Simulation summary

GGA-PBEsol run on rock-salt SrS (Fm-3m) finished: calculated bandgap energy = 2.39 eV; vs experiment: band gap 4.1 eV (298 K)
HSE run on GeSb2Te4 (R3m) finished: calculated bandgap energy = 0.40 eV
optB86b-vdW run on HfO2 (Pca21, No. 29) finished: calculated bandgap energy = 4.37 eV; vs experiment: HfO2 (monoclinic, P21/c): band gap 5.7 eV
HSE06@PBE run on α-GeSe, sheet, 1 layer finished: calculated bandgap energy = 1.50 eV; vs experiment: GeSe (Pnma): band gap 1.26 eV (nanostructure, 4 layers, diffuse reflectance)
r²SCAN run on CuZn2InSe4 (Fmm2, No. 42) finished: calculated bandgap energy = 0.71 eV
PBE0@PBE run on Ge2N2O (Cmc21), (010) surface, 8.7 Å film finished: calculated bandgap energy = 3.69 eV
GGA-PBEsol run on TiN(110) slab, 6.0 Å film finished: calculated bandgap energy = 0.00 eV; vs experiment: bulk TiN (rock-salt (B1), Fm-3m): band gap 0 eV (a metal, no gap)
HSE run on NaCl-type CsBr(001) slab, 14.4 Å film finished: calculated bandgap energy = 5.32 eV; vs experiment: bulk CsBr (CsCl type, Pm-3m): band gap 7.3 eV (mostly low-temperature values)
r²SCAN+D3(BJ) run on NbWSe4 (C2/m), sheet, 2 layers finished: calculated bandgap energy = 0.00 eV
WC run on PbCdTe2(11-20) slab (R-3m, No. 166), 4.4 Å film finished: calculated bandgap energy = 0.99 eV
GGA-PBE run on chalcopyrite BeSnP2(110) slab, 3.8 Å film finished: calculated bandgap energy = 1.05 eV
HSEsol run on Nd2CuO4 (I4/mmm, No. 139) finished: calculated bandgap energy = 0.00 eV